Computed values

CuCNO (R3m) by PBE+D3 -> volume 12.6 Å³ per atom
B6 Ca1 (Pm3̄m), +0.8% isotropic strain within the (110) plane by r2SCAN+rVV10 -> volume 10.2 Å³ per atom [lab value: unstrained B6 Ca1 (Pm-3m): volume 10.21 Å³/atom (diffraction)]
As3 Br1 Cl2 Zn6 (P31m) by PBE+D3(BJ) -> volume 24.2 Å³ per atom
Si1 Ti1 (Cmmm) by MACE-MPA-0 (machine-learned potential) -> volume 14.4 Å³ per atom
Mo1 N2 Nb1 (P6̄), -0.5% [112̄0] uniaxial strain by PET-OMat-S (machine-learned potential) -> volume 11.2 Å³ per atom
Co1 Cu1 (R3̄m) by WC -> volume 11.0 Å³ per atom
wittichenite (Cu₃BiS₃), -3.6% isotropic strain within the (100) plane by GGA-PBE -> volume 19.0 Å³ per atom [lab value: unstrained Cu3BiS3 (P212121): volume 19.26 Å³/atom (diffraction)]
Au6InSn (P4/mmm) by GGA-PBEsol -> volume 18.1 Å³ per atom
ordered Mg₀.₂Zn₀.₈O (P3m1), ordered P3m1 structure with 20% unlike-atom pairs by GGA-PBEsol -> volume 11.9 Å³ per atom
ordered Ga₀.₅Al₀.₅N (P4/mmm) by GGA-PBEsol -> volume 8.9 Å³ per atom
ZrTiVN (P-6m2), -3% biaxial strain in the (0001) plane by r²SCAN -> volume 13.7 Å³ per atom
Ag3 In4 (I4/mmm), +0.75% [001] uniaxial strain by r²SCAN -> volume 22.0 Å³ per atom